First-principles data

WY6O12 (R-3, No. 148) ([0001] axis strained uniaxially by +2%) was studied in hybrid DFT (HSE06), where its cell length a equals 9.693 angstrom, its c-axis lattice parameter equals 9.493 angstrom, its crystal density equals 5.865 g/cc, its mean nearest-neighbour (NN) spacing equals 2.089 angstrom, its shortest Y nearest-neighbour distance equals 2.179 angstrom and its maximum first-shell Y–neighbour separation r_max equals 2.681 angstrom. In the lab, unstrained WY6O12 (Fm-3m) shows a density of 6 g/cm³. In the lab, unstrained WY6O12 (R-3) shows a = 9.755, c = 9.313 Å (powder X-ray diffraction).
Within DFT (r2SCAN), Co2Zr8N (C2/m, No. 12) ([010] axis strained uniaxially by +2.4%) is found to have a cell length a of 15.98 angstrom, a lattice constant b of 3.373 angstrom, a c-axis lattice parameter of 7.816 angstrom, a crystal density of 6.823 g/cc, a mean nearest-neighbour (NN) spacing of 2.451 angstrom and a shortest Zr nearest-neighbour distance of 2.262 angstrom.
Within DFT (r2SCAN), Al2RhNiRu2 (P4mm, No. 99) (pressurized to 5 GPa) is found to have a cell length a of 2.869 angstrom, a c-axis lattice parameter of 18.46 angstrom, a crystal density of 9.128 g/cc, a mean nearest-neighbour (NN) spacing of 2.511 angstrom and a mean radius of the first coordination shell around the rhodium site of 2.726 angstrom.
BiCoRbCl6 (P312, No. 149) (treated as non-magnetic) was studied in DFT (r2SCAN), where its cell length a equals 6.716 angstrom, its c-axis lattice parameter equals 7.049 angstrom, its crystal density equals 3.414 g/cc and its mean nearest-neighbour (NN) spacing equals 2.504 angstrom.
Ti4K2O9 (C2/m, No. 12) (pressurized to 12 GPa) was studied in hybrid DFT (HSE06), where its cell length a equals 17.01 angstrom, its lattice constant b equals 3.722 angstrom, its c-axis lattice parameter equals 11.65 angstrom, its crystal density equals 3.889 g/cc, its mean nearest-neighbour (NN) spacing equals 1.902 angstrom and its shortest Ti nearest-neighbour distance equals 1.684 angstrom. In the lab, Ti4K2O9 (C2/m) shows a = 18.25, b = 3.79, c = 12.01 Å (on the paper's own axes).
Within DFT (PBEsol), Sc4SeTe2 (R-3m, No. 166) ((11-20)-plane biaxial strain: -1%) is found to have a cell length a of 3.802 angstrom, a c-axis lattice parameter of 38.62 angstrom, a crystal density of 5.250 g/cc, a mean nearest-neighbour (NN) spacing of 2.784 angstrom, a shortest Se nearest-neighbour distance of 2.658 angstrom and a maximum first-shell Se–neighbour separation r_max of 2.677 angstrom.
Within hybrid DFT (HSE06), InGa2Al3As6 (P3m1) (-0.8% uniaxial strain along [11-20]) is found to have a cell length a of 4.051 angstrom, a c-axis lattice parameter of 20.06 angstrom, a crystal density of 4.600 g/cc, a mean nearest-neighbour (NN) spacing of 2.470 angstrom, a maximum first-shell As–neighbour separation r_max of 2.633 angstrom and a mean lateral strain ε_lat of 0.405 %.
Within DFT (r2SCAN), Al2In (P-3m1, No. 164) ((0001)-plane biaxial strain: -3%) is found to have a cell length a of 2.919 angstrom, a c-axis lattice parameter of 7.695 angstrom, a crystal density of 4.936 g/cc, a mean nearest-neighbour (NN) spacing of 2.860 angstrom, a shortest In nearest-neighbour distance of 2.919 angstrom and a maximum first-shell In–neighbour separation r_max of 3.192 angstrom.
MnP-type WP (Pnma, No. 62) was studied in DFT (r2SCAN), where its cell length a equals 5.738 angstrom, its lattice constant b equals 3.267 angstrom, its c-axis lattice parameter equals 6.206 angstrom, its crystal density equals 12.26 g/cc and its mean nearest-neighbour (NN) spacing equals 2.461 angstrom. Experimentally, WP (Pnma) has a = 5.717, b = 3.238, c = 6.219 Å (diffraction, on the paper's own axes) and a density of 12.06 g/cm³ (MnP type, direct density measurement).
VK3Te4 (I-43m, No. 217) was studied in hybrid DFT (HSE06), where its cell length a equals 8.522 angstrom, its crystal density equals 3.642 g/cc and its mean nearest-neighbour (NN) spacing equals 2.865 angstrom.
Within DFT (r2SCAN), In3CuSb2Te2 (P-4m2, No. 115) is found to have a cell length a of 4.547 angstrom, a c-axis lattice parameter of 12.68 angstrom, a crystal density of 5.742 g/cc and a mean nearest-neighbour (NN) spacing of 2.741 angstrom.
Within DFT (r2SCAN), PbGeAs2 (I-42d, No. 122) (pressurized to 3 GPa) is found to have a cell length a of 6.987 angstrom, a c-axis lattice parameter of 8.091 angstrom, a crystal density of 7.225 g/cc, a mean nearest-neighbour (NN) spacing of 2.547 angstrom, a shortest Ge nearest-neighbour distance of 2.402 angstrom and a maximum first-shell Ge–neighbour separation r_max of 2.402 angstrom.
IrSc2Lu4O12 (P1, No. 1) was studied in DFT (r2SCAN), where its cell length a equals 6.199 angstrom, its lattice constant b equals 6.229 angstrom, its c-axis lattice parameter equals 6.292 angstrom, its crystal density equals 8.360 g/cc and its mean nearest-neighbour (NN) spacing equals 2.034 angstrom.
GaInS3 (P6_1, No. 169) was studied in DFT (r2SCAN), where its cell length a equals 6.769 angstrom, its c-axis lattice parameter equals 18.06 angstrom, its crystal density equals 3.903 g/cc and its mean nearest-neighbour (NN) spacing equals 2.313 angstrom. Experiment gives GaInS3 (P61) a = 6.6, c = 17.9 Å (hexagonal, single crystal, 100 K, single-crystal X-ray diffraction).
Within DFT (r2SCAN), Mo2WPt6Cu3 (Cmmm) (+2% biaxial strain in the (001) plane) is found to have a cell length a of 3.993 angstrom, a lattice constant b of 11.96 angstrom, a c-axis lattice parameter of 7.290 angstrom, a crystal density of 16.57 g/cc, a mean nearest-neighbour (NN) spacing of 2.681 angstrom and a shortest W nearest-neighbour distance of 2.734 angstrom.
Ir3Si (I4/mcm, No. 140) was studied in DFT (r2SCAN), where its cell length a equals 5.254 angstrom, its c-axis lattice parameter equals 7.994 angstrom, its crystal density equals 18.20 g/cc, its mean nearest-neighbour (NN) spacing equals 2.472 angstrom, its shortest Ir nearest-neighbour distance equals 2.421 angstrom and its maximum first-shell Ir–neighbour separation r_max equals 3.084 angstrom. Measurements on it find a = 5.222, c = 7.934 Å (SeTl type) and a density of 18.511 g/cm³ (X-ray).
Within DFT (r2SCAN), anti-CdI2-type Ti2O is found to have a cell length a of 2.957 angstrom, a c-axis lattice parameter of 4.820 angstrom, a crystal density of 5.083 g/cc and a mean nearest-neighbour (NN) spacing of 2.145 angstrom. Measurements on it find a = 2.96 Å (anti-CdI2 type, 298 K) and a density of 5 g/cm³ (hexagonal, X-ray density).
Sn3TiSSe7 (Pm, No. 6) ((001)-plane biaxial strain: -1.6%) was studied in r²SCAN+D3(BJ), where its cell length a equals 6.440 angstrom, its lattice constant b equals 3.689 angstrom, its c-axis lattice parameter equals 12.40 angstrom, its crystal density equals 5.575 g/cc, its mean nearest-neighbour (NN) spacing equals 2.608 angstrom and its shortest Ti nearest-neighbour distance equals 2.404 angstrom.
Within DFT (r2SCAN), Al6CuIr3 (P3m1, No. 156) ((0001)-plane biaxial strain: +1%) is found to have a cell length a of 4.205 angstrom, a c-axis lattice parameter of 10.18 angstrom, a crystal density of 8.541 g/cc, a mean nearest-neighbour (NN) spacing of 2.491 angstrom, a shortest Al nearest-neighbour distance of 2.428 angstrom and a maximum first-shell Al–neighbour separation r_max of 3.188 angstrom.
Cs2U2O7 (C2/m) (+2.25% biaxial strain in the (001) plane) was studied in DFT (r2SCAN), where its cell length a equals 14.90 angstrom, its lattice constant b equals 4.434 angstrom, its c-axis lattice parameter equals 7.426 angstrom, its crystal density equals 6.339 g/cc, its mean nearest-neighbour (NN) spacing equals 2.165 angstrom and its shortest O nearest-neighbour distance equals 1.841 angstrom.
Within HSE06+D3, Zr2Sn3SSe9 (P3m1, No. 156) ([11-20] axis strained uniaxially by +1.5%) is found to have a cell length a of 3.786 angstrom, a c-axis lattice parameter of 31.39 angstrom, a crystal density of 5.413 g/cc, a mean nearest-neighbour (NN) spacing of 2.668 angstrom, a shortest Zr nearest-neighbour distance of 2.680 angstrom and a maximum first-shell Zr–neighbour separation r_max of 2.695 angstrom.
AlMnLa3S7 (P6_3, No. 173) (treated as non-magnetic) was studied in DFT (r2SCAN), where its cell length a equals 10.11 angstrom, its c-axis lattice parameter equals 6.045 angstrom, its crystal density equals 4.491 g/cc and its mean nearest-neighbour (NN) spacing equals 2.449 angstrom. Measurements on AlMnLa3S7 (P63) find a = 10.224, c = 6.02 Å.
ZnAs2Te (R3m) (+0.5% biaxial strain in the (0001) plane) was studied in HSE06+D3, where its cell length a equals 4.008 angstrom, its c-axis lattice parameter equals 21.39 angstrom, its crystal density equals 5.741 g/cc, its mean nearest-neighbour (NN) spacing equals 2.526 angstrom, its shortest As nearest-neighbour distance equals 2.461 angstrom and its maximum first-shell As–neighbour separation r_max equals 2.586 angstrom.
PtMo (Pmma, No. 51) ([100] axis strained uniaxially by -0.5%) was studied in DFT (r2SCAN), where its cell length a equals 4.453 angstrom, its lattice constant b equals 2.731 angstrom, its c-axis lattice parameter equals 4.962 angstrom, its crystal density equals 16.02 g/cc, its mean nearest-neighbour (NN) spacing equals 2.731 angstrom and its shortest Pt nearest-neighbour distance equals 2.731 angstrom. Experimentally, PtMo (Pmma) has a = 4.475, b = 2.729, c = 4.914 Å (on the paper's own axes). Experimentally, unstrained PtMo (phase not stated) has a density of 15.7 g/cm³ (approximate).